DFT results

AlGa5Sb6 [Pm] by DFT (LDA) → cell volume per atom 27.9 Å³/atom
MoSeTe [P-3m1], sheet, 3 layers by HSE06@PBE (remark: doubtful) → ionization potential (IP) 5.08 eV
GaInO3 [R3c] by DFT-PBE → hole effective mass m_h* harmonically averaged over directions 1.574 m_e
Ga5P2As3 [Imm2], (100) surface, 3.9 Å film by HSE06@PBE (remark: doubtful: the k-points may have missed a band edge, or a crossing of bands) → theoretical band gap E_g 2.43 eV [experiment: bulk GaAs0.6P0.4 (alloy, F-43m): band gap 1.91 eV (300 K)]
ZnCd2Se2Te [P3m1], (11-20) surface, 4.4 Å film by HSE06@PBE → EA 3.39 eV
face-centered cubic palladium, (110) face, thickness t = 5.5 Å by DFT-PBEsol → average nearest-neighbor distance ⟨d_NN⟩ 2.680 Å, distance between the top and bottom atomic planes of the slab 3.964 Å, minimum distance between any two atoms 2.680 Å
Li5NaP2 [P3m1], (11-20) face, thickness t = 6.5 Å by DFT-PBEsol → EA 2.49 eV
rock-salt calcium selenide, (001) face, thickness t = 11.8 Å by DFT-PBE → EA 2.59 eV [experiment: CaSe (Fm-3m): electron affinity 2.32 eV (temperature dependence of conductivity and thermionic emission)]
AlNbHfC [P-3m1], (11-20) face, thickness t = 8.0 Å by DFT-PBEsol (remark: doubtful: it includes the strain energy of another functional's geometry) → surface energy γ 2.70 J m⁻²
Al2Ti5C3 [R-3m], boron-for-carbon substitution (site 1 of 2), dopant: B, 11.1% by DFT-PBE → lattice parameter along the a axis 3.083 Å, unit-cell parameter c 48.81 Å, doped-site bond distance d_avg, averaged over the 6 nearest neighbours 2.185 Å, ΔV_atom/V_atom 1.004 %
CrCuBr4 [P2/m], freestanding sheet, 1L by vdW-DF2 → magnetization M 0.50 Bohr magnetons per atom
ZnMgSe2 [P6_3mc], (10-10) face, thickness t = 7.2 Å by AM05 → theoretical band gap E_g 2.00 eV